PBEsol run on Al1 Cu1 Ru1 (F-43m) (remark: without LO-TO splitting) finished: highest phonon wavenumber at q = 0 (without LO–TO splitting) = 290 cm^-1
LDA run on Mo4S3Se5 (P3m1), P3m1 order with 10% unlike pairs (remark: doubtful: it includes the strain energy of another functional's geometry) finished: enthalpy of formation = -0.85 eV/atom
PBEsol+D3(BJ) run on Zn2SSe (P3m1) finished: atomic volume = 20.1 Å³/atom
rVV10 run on C9 Si3 Sn4 (P3m1), at a pressure of 2 GPa finished: unit-cell edge length a = 2.975 Å, unit-cell edge length c = 27.11 Å, density = 5.331 g/cm³, mean nearest-neighbor separation = 1.876 Å, shortest C–X distance (X in the first shell) = 1.545 Å, largest C–ligand distance in the first coordination shell = 2.213 Å
rigid-ion Morse (force field) run on Ge1 O8 Zr3 (I-42m), -0.5% [100] uniaxial strain finished: atomic volume = 11.4 Å³/atom [expt.: unstrained Ge1 O8 Zr3 (I-42m): volume = 10.91 Å³/atom (diffraction)]
PBEsol run on Ge1 O5 Y2 (C2/c), (100)-plane biaxial strain: -2.4% finished: unit-cell edge length a = 15.03 Å, b-axis lattice constant = 6.636 Å, unit-cell edge length c = 10.14 Å, density = 5.101 g/cm³, mean nearest-neighbor separation = 1.913 Å, shortest Y–X distance (X in the first shell) = 2.178 Å [expt.: Ge1 O5 Y2 (C2/c): b = 6.829 Å (300 K, powder XRD, on the paper's own axes); unstrained Ge1 O5 Y2 (phase not stated): density = 4.83 g/cm³]
HSE06@PBE run on ordered CdSe0.25S0.75 (P-43m) finished: calculated Eg (direct) = 1.818 eV
PBEsol run on Al1 Ga1 In1 P3 (Imm2), cell parameters taken from InGaAlAs3 finished: mean nearest-neighbor separation = 2.491 Å, ⟨d⟩ from the P site to its 4 NNs = 2.517 Å